Calculated properties

NbRuCoPt in Pmmm (-1.5% biaxial strain in the (001) plane) was studied in BEEF-vdW, where its average volume per atom equals 14.1 Å³ per atom.

C4H6Cl10Si4 in P-1, No. 2 was studied in rVV10, where its average volume per atom equals 18.3 Å³ per atom. Measurements on it find a volume of 18.94 Å³/atom (293 K, diffraction).

Within hybrid DFT (HSE06), Li3TaO4 in Pmn21, No. 31 (5 GPa) is found to have an average volume per atom of 10.0 Å³ per atom. Measurements on Li3TaO4 (C2/c) at ambient pressure find a volume of 9.39 Å³/atom (diffraction).

C3IN in P21/m, No. 11 (3 GPa) was studied in HSE06+D3, where its average volume per atom equals 18.0 Å³ per atom.

Within revPBE0, Ag2CdSiSTe3 in Cm, No. 8 is found to have an average volume per atom of 29.7 Å³ per atom.

MnFe4Pt3 in Pm (+2% biaxial strain in the (001) plane) was studied in DFT (PBEsol), where its average volume per atom equals 13.0 Å³ per atom.

V3Mo2Cr4 in P-3m1, No. 164 (10 GPa) was studied in BEEF-vdW, where its average volume per atom equals 12.6 Å³ per atom.

Within r²SCAN+D3(BJ), ScHSSe in Cmc21, No. 36 is found to have an average volume per atom of 21.5 Å³ per atom.

Within DFT (PBEsol), Ti2Ru7 in Fmmm is found to have an average volume per atom of 14.3 Å³ per atom.

Within DFT (r2SCAN), ScCu2Zn in P4/mmm, No. 123 (P4/mmm configuration, 33% heteroatomic pairs) is found to have an average volume per atom of 14.8 Å³ per atom.

Within TM, AlTi4W5 in P4/mmm is found to have an average volume per atom of 15.6 Å³ per atom.

SC16 GaAs (uniaxial [111] strain of -3%) was studied in hybrid DFT (HSE06), where its average volume per atom equals 20.7 Å³ per atom. In the lab, unstrained GaAs (F-43m) shows a volume of 22.59 Å³/atom (diffraction).

Ge2SnC2 in Ima2, No. 46 was studied in DFT (PBEsol), where its average volume per atom equals 16.1 Å³ per atom.

Within r²SCAN+rVV10, SrPdIrAl5 in Imm2, No. 44 is found to have an average volume per atom of 18.8 Å³ per atom.

Within DFT (r2SCAN), Pt2Ni3IrAl6 in Amm2, No. 38 is found to have an average volume per atom of 12.9 Å³ per atom.

Within DFT (PBEsol), Li4HfS4 in I-42m, No. 121 is found to have an average volume per atom of 21.2 Å³ per atom.

Within MACE-MPA-0 (machine-learned potential), Sr2MgBN3 in P4/mmm is found to have an average volume per atom of 16.1 Å³ per atom.

Within PET-OMAD-S (machine-learned potential), MgHg2Zn2Te5 in R3m, No. 160 is found to have an average volume per atom of 31.7 Å³ per atom.

Ag3TeO3F3 in R3, No. 146 was studied in DFT (r2SCAN), where its average volume per atom equals 14.2 Å³ per atom.

Within MACE-MPA-0 (machine-learned potential), RhAgCuAl5 in P3m1 is found to have an average volume per atom of 15.7 Å³ per atom.

V4InAlC2 in P-6m2, No. 187 was studied in SOGGA, where its average volume per atom equals 12.3 Å³ per atom.

ZrNi2Cu3 in P6/mmm, No. 191 was studied in PET-OMat-S (machine-learned potential), where its average volume per atom equals 13.4 Å³ per atom.

Ba2OTe in P4/nmm, No. 129 was studied in hybrid DFT (HSE06), where its average volume per atom equals 32.1 Å³ per atom. As measured, it has a volume of 31.49 Å³/atom (200 K, diffraction).

Within DFT (PBEsol), ZnSnAs2 in Cm, No. 8 (remark: doubtful: it relaxed to a cell whose proportions differ from the given one's by over 8%) is found to have an average volume per atom of 25.0 Å³ per atom. Experiment gives ZnSnAs2 (I-42d) a volume of 25.04 Å³/atom (diffraction).

Within r²SCAN+rVV10, PbH3BrClF in Pnma, No. 62 is found to have an average volume per atom of 20.5 Å³ per atom.

Within DFT-LDA, ZnPbSSe in R3m is found to have an average volume per atom of 21.1 Å³ per atom.

Within hybrid DFT (HSE06), CaIn2Sb in P4/mmm is found to have an average volume per atom of 27.3 Å³ per atom.

Within DFT (r2SCAN), Ga4BN4As in R3m (at 1 GPa) is found to have an average volume per atom of 12.5 Å³ per atom.

Within DFT (r2SCAN), Li3MgPt4Zn4 in Cm, No. 8 is found to have an average volume per atom of 13.9 Å³ per atom.

Within DFT (r2SCAN), W6Si3C2N in P2 (-0.5% biaxial strain in the (001) plane) is found to have an average volume per atom of 12.9 Å³ per atom.

IrAu3 in Pm-3m, No. 221 was studied in PET-OMat-S (machine-learned potential), where its average volume per atom equals 16.9 Å³ per atom.

Within MACE-MPA-0+D3(BJ) (machine-learned potential), YWN3 in C2/c, No. 15 (7.5 GPa) is found to have an average volume per atom of 13.4 Å³ per atom.